Be$_3$Zn$_3$Se$_4$Te$_2$ in P3m1 by hybrid DFT (HSE06) → theoretical band-gap energy 2.01 eV
TaPtS$_4$ in P2/m, on the lattice of TaPtSe4 by DFT (r2SCAN) → density of states within about 0.2 eV of the Fermi energy 0.515 states/eV per atom
Co$_2$IrNi in P4/mmm by PBEsol+SOC → magnetic moment 1.00 μ_B/atom
Sc$_4$AgNi$_2$Mg in R$\bar{3}$m by PET-OMat-S (machine-learned potential) → elastic stiffness constant C$_{44}$ 16.43 GPa, Voigt-Reuss-Hill Poisson ratio ν$_{VRH}$ 0.384, longitudinal wave speed c$_L$ in a polycrystal 4.647 km/s, transverse wave speed c$_T$ in a polycrystalline solid 2.016 km/s, elastic-constant Debye temperature T$_D$ 256.4 K
ZrMoSi in P$\bar{6}$2m by hybrid DFT (HSE06) → density of states within about 0.2 eV of the Fermi energy 0.812 states/eV per atom
TaW$_3$Se$_8$ in P$\bar{6}$m2, +2% uniaxial strain along [11-20] by DFT (r2SCAN) → density of states within about 0.4 eV of the Fermi energy 0.201 states/eV per atom
B2 NiMn, -1% uniaxial strain along [001] by DFT (r2SCAN) → magnetic moment 2.41 μ_B/atom
Re$_2$Sn$_2$S$_7$Se in P3m1 by optB86b-vdW (remark: doubtful: it includes the strain energy of another functional's geometry) → E$_f$ -0.33 eV atom⁻¹
WRu$_8$ in I4/mmm, +4.5% shear strain between [001] and [110] by PET-OMAD-S (machine-learned potential) → energy relative to the unstrained structure 18.61 meV/atom, shearing stress (τ) 9.760 GPa
NaGeO in I4/mmm by MACE-MPA-0 (machine-learned potential) → minimum optical phonon frequency ω$_{min}$ at the Γ point (imaginary modes negative) 53.71 1/cm
Ta$_2$Zn in Fmmm by WC → density of states within about 0.2 eV of the Fermi energy 0.788 states/eV per atom, mean Fermi speed 4.545 10⁵ m/s
Y2Ru3Au in R-3m by hybrid DFT (HSE06) (remark: doubtful: it includes the strain energy of another functional's geometry) → E$_f$ -0.41 eV atom⁻¹
CeMn3B2 in P6/mmm by PET-OMat-S (machine-learned potential) → G$_H$ 77.67 GPa, Hill-averaged Young's modulus 199.0 GPa, elastic stiffness constant C$_{11}$ 236.6 GPa, elastic stiffness constant C$_{12}$ 136.1 GPa, elastic stiffness constant C$_{13}$ 87.24 GPa, elastic stiffness constant C$_{33}$ 267.9 GPa
Cs$_2$NaNF$_6$ in Fm$\bar{3}$m by hybrid DFT (HSE06) → volume 16.0 Å^3/atom
CuSiP$_2$ in I$\bar{4}$2d, -2.4% uniaxial strain along [100] by PET-OMAD-S (machine-learned potential) → volume 17.4 Å^3/atom
ZnGa$_2$S$_2$TeSe in P1 by hybrid DFT (HSE06) → theoretical band-gap energy 2.50 eV
Zn$_3$HgSe$_2$Te$_2$ in Amm2, on the lattice of Cd3HgSe2Te2 by hybrid DFT (HSE06) → absorption edge at α = 10 μm⁻¹ 2.360 eV, power reflection coefficient at 589 nm 25.11 %, n(589 nm) 2.970, extinction coefficient at 589 nm 0.320, n(193 nm) 1.797, extinction coefficient at 193 nm 1.552
Cd$_5$Se$_3$Te$_2$ in C2/m, at 1.5 GPa by vdW-DF-C09 → volume 24.0 Å^3/atom
InBP$_2$ in P$\bar{4}$m2 by DFT (PBEsol) → volume 17.5 Å^3/atom
C$_{22}$H$_4$F$_8$O$_2$ in P$\bar{1}$, at 2 GPa by r2SCAN+D3(BJ) → volume 9.5 Å^3/atom [measured: C22H4F8O2 (P-1) at ambient pressure: volume 11.08 Å³/atom (296 K, diffraction)]
CH$_4$N$_2$Se in P$\bar{4}$2$_1$m, +2% biaxial strain in the (001) plane by MACE-MPA-0+D3(BJ) (machine-learned potential) → energy relative to the unstrained structure 0.760 meV/atom, direction-averaged in-plane stress σ$_{ip}$ (positive for tension) 0.397 GPa
CO$_2$ in Pbcn, -1.5% biaxial strain in the (100) plane by r2SCAN0 → theoretical band-gap energy 9.49 eV
MoCrGaC in P$\bar{3}$m1 by PET-OMat-S (machine-learned potential) → volume 12.4 Å^3/atom
CsSr$_2$BiO$_5$ in Immm by evGW0@r2SCAN → theoretical E$_g$ (direct) 3.522 eV
BeP$_2$ in P2$_1$/c, -0.5% biaxial strain in the (010) plane by DFT (PBEsol) → m$_h$* (harmonic average over directions) 0.408 mₑ, energy relative to the unstrained structure 0.513 meV/atom, direction-averaged in-plane stress σ$_{ip}$ (positive for tension) -0.976 GPa
Mg$_4$ZnSSe$_4$ in P1, -3% uniaxial strain along [001], other dimensions held by DFT (PBEsol) → average electron effective mass 0.18 mₑ
NbMoRuIr in F-43m by DFT (PBEsol) → theoretical band-gap energy 0.00 eV
Pt$_2$NiPdO$_8$ in P$\bar{1}$ by rVV10 → B$_0$ 82 GPa
YCoGa$_5$ in P4/mmm, +2.25% biaxial strain in the (001) plane by DFT (PBEsol) → volume 17.1 Å^3/atom
CSe$_2$ in Pbcn by PBEsol+D3 → m$_h$* (harmonic average over directions) 1.067 mₑ
NiSiP2 in P-4m2 by DFT (r2SCAN) → E$_f$ -0.32 eV atom⁻¹
RhTi$_7$ in Fm$\bar{3}$m by PET-OMAD-S (machine-learned potential) (remark: without LO-TO splitting) → top zone-centre optical mode 255 1/cm